PtZnSeTe (P4/mmm) by PET-OMAD-S (machine-learned potential) => volume 20.0 Å³/atom
ordered In0.5Ga0.5Se (R3m), -2.4% biaxial strain in the (0001) plane by SevenNet-l3i5+D3(BJ) (machine-learned potential) (remark: without LO-TO splitting) => highest zone-center phonon frequency 267 cm-1
Ti-Co-Cu compound Ti2CoCu (P4/mmm), -0.5% biaxial strain in the (100) plane by PET-OMat-S (machine-learned potential) => volume 13.8 Å³/atom
BaHfO2 (R3m) by GGA-PBE (remark: doubtful: the gap is so narrow that the bands may be crossed or inverted) => calculated smallest direct gap 0.210 eV
ordered Li0.5Na1.5O (R-3m) by DFT-LDA => mean electron effective mass 0.33 m_e
lead tin titanium oxide Pb3SnTi2O9 (P4/mmm) by GGA-PBE => formation energy -1.87 eV/atom
Li-Mg-Hg compound LiMg2Hg (Fm-3m) by vdW-DF-C09 => bulk modulus 59 GPa
R-Nb2O5, +1% uniaxial strain along [100] by HSE06@PBE => calculated smallest direct gap 4.798 eV; vs observed: unstrained Nb2O5 (orthorhombic T-phase, Pbam): band gap 3.42 eV (powder, UV-vis spectroscopy)
Ir2Si (P63/mmc) by r²SCAN => formation energy -0.31 eV/atom
ordered AlSe0.5S0.5, two-dimensional crystal by HSE => calculated band gap 2.87 eV
TaNbCN (Pm), +2% biaxial strain in the (001) plane by r²SCAN => calculated band gap 0.00 eV
Si5C3Ge2 (I-4m2), at 3 GPa by GGA-PBE => lattice constant a 3.342 Å, lattice constant c 24.78 Å, density 3.861 g/cm³, mean distance to the nearest neighbour 2.048 Å, shortest distance from C to its first shell of neighbours 1.944 Å, longest distance from C to its first shell of neighbours 1.957 Å